First-principles data

Calculations on a (110)-oriented film of AlIrRuTi (approx. thickness 11 Å, In instead of the outermost Al) with HISS (remark: doubtful: this k-mesh is coarse for a metal) yield a work function of 4.42 eV.
With HSE06, we obtain for a (100)-oriented Pd₂Sr₂Ba surface (space group Cmc2₁) (8.9 Å thick layer) a density of states within about 0.2 eV of the Fermi level of 0.432 states/eV per atom.
With HISS, we obtain for a (100)-oriented MnY₂AsO₈ surface (space group I4̄m2) (7.1 Å thick layer) a computed band gap of 4.05 eV.
With HSE06, we obtain for indium replacing titanium in C54-TiSi₂ (1/12 substitution) a density of states within about 0.4 eV of the Fermi level of 0.273 states/eV per atom.
With r2SCAN+rVV10, we obtain for a two-dimensional (2D) nanosheet of CoSe (space group R3̄m) (number of layers: 4) a cleavage energy of 0.41 J/m².
With HSE06+D3(BJ), we obtain for tellurium replacing titanium in 1T-TiSe₂ (1/9 substitution) (remark: doubtful: the average over energy may be far from the value at the Fermi level itself, and can even change the other way) a density of states within about 0.4 eV of the Fermi level of 0.121 states/eV per atom.
With rev-vdW-DF2, we obtain for Hf3SSeTe4 (space group P3m1) a density of states within about 0.4 eV of the Fermi level of 0.228 states/eV per atom.
With PBEsol, we obtain for palladium replacing platinum (next to 12 Cu) in Cu₈AgPt₃ (space group Pmmm) (1/12 substitution) a substitution energy of 0.13 eV.
Calculations on a (112̄0)-oriented Ti₅Mg surface (space group P6̄m2) (4.4 Å thick layer) with PBEsol yield a surface energy of 1.79 J/m².
With PBEsol, we obtain for a (100)-oriented TiK₂F₅ surface (space group Immm) (9.9 Å thick layer) a largest spin moment on one atom of 0.811 μB.
Calculations on Ga substituting for B in AlB2-type VB2 (space group P6/mmm) (1 in 16) with optB88-vdW yield a density of states within about 0.4 eV of the Fermi level of 0.420 states/eV per atom.
Calculations on W₂TaHfSi₂ (space group Fmm2) with mBEEF yield a density of states within about 0.4 eV of the Fermi level of 0.653 states/eV per atom.
With HSE06, we obtain for the (110) surface of ScNi2Ga (space group Fm-3m) (10.5 Å film) a work function of 3.83 eV.
With r2SCAN, we obtain for a (112̄0)-oriented Mg₂SeTe surface (space group P3m1) (6.6 Å thick layer) an ionization potential of 6.05 eV.
Calculations on Sr2SnO4 (space group Fddd) with PBEsol yield a bulk modulus of 77 GPa. Experiment gives Sr2SnO4 (I4/mmm) a bulk modulus of 122 GPa (powder, synchrotron XRD in a diamond anvil cell).
With r2SCAN, we obtain for carbon replacing boron in Co₂RuHfB (space group P2/m) (1/6 substitution) a net spin moment of the cell of 5.494 μB and a largest spin moment on one atom of 0.658 μB.
With TM, we obtain for a (100)-oriented Au₂RbPSe₄ surface (space group I222) (12.8 Å thick layer) a computed band gap of 1.78 eV.
With HSE06, we obtain for CoZrSi₃ (space group Cmmm) a density of states within about 0.2 eV of the Fermi level of 0.227 states/eV per atom.
Calculations on Al substituting for Co in Co2FeSi (space group Fm-3m) (1 in 16) with HSE06 (remark: doubtful: it includes the strain energy of another functional's geometry) yield a substitution energy of 2.04 eV.
Calculations on a neutral missing nitrogen atom (site 1 of 6) in Nb₃TiZr₂N₆ (space group P3m1) (simulation box of 48 atoms) with r2SCAN+SOC yield a density of states within about 0.4 eV of the Fermi level of 0.364 states/eV per atom.
Calculations on neutral antisite silicon on the ruthenium sublattice in Ru₂MoZr₃Si₃ (space group Cm) (27-atom supercell, referenced to the pure elements) with r2SCAN+D3(BJ) yield a formation energy of 1.67 eV.
Calculations on InAu₅Ca₄ (space group P4/mmm) with PET-MAD-S 1.6 (machine-learned potential) yield a bulk modulus of 55 GPa.
With rev-vdW-DF2, we obtain for gallium replacing germanium (5-fold site) in Pd₄La₃Ge₄ (space group C2/m) (1/12 substitution) (remark: doubtful: it includes the strain energy of another functional's geometry) a substitution energy of -0.01 eV.
Calculations on a (001)-oriented WP₄ surface (space group C2/c) (5.4 Å thick layer) with PBEsol yield a work function of 5.09 eV.
Calculations on calcium replacing magnesium in Al₃NiMg₂ (space group P6₃/mmc) (doped with 25% calcium) with PBEsol yield a density of states within about 0.4 eV of the Fermi level of 0.366 states/eV per atom.
Calculations on AlPt₂Ba₂ (space group R3̄m) with HISS yield a density of states within about 0.2 eV of the Fermi level of 0.581 states/eV per atom.
With r2SCAN, we obtain for a neutral Rh vacancy (7-fold site) in La3Rh7Au2 (space group C2/m) (36-atom cell) a density of states within about 0.4 eV of the Fermi level of 0.687 states/eV per atom.
With MACE-MPA-0 (machine-learned potential), we obtain for MoFe4 (space group I4/m) a formation energy of 0.07 eV per atom.
Calculations on the (010) surface of Cu2ZnSiSSe3 (space group Cm) (11.5 Å film) with LDA yield a computed smallest direct gap of 0.966 eV.
With PBEsol+D3, we obtain for a two-dimensional (2D) nanosheet of CuSO₄ (space group P2₁/m) (number of layers: 3) (remark: not the ground state) a net magnetic moment of 0.00 μB per atom.
Calculations on a neutral missing calcium atom (site 1 of 3) in Ca₅Sr₃ (space group R3̄m) (simulation box of 32 atoms) with r2SCAN yield a mean outward shift of the defect site's first shell of neighbours of -0.003 Å and a largest shift of a host atom of 0.034 Å.
Calculations on magnesium replacing silver in AgPd₅Si (space group P4/mmm) (1/4 substitution) with PBEsol yield a density of states within about 0.4 eV of the Fermi level of 0.559 states/eV per atom.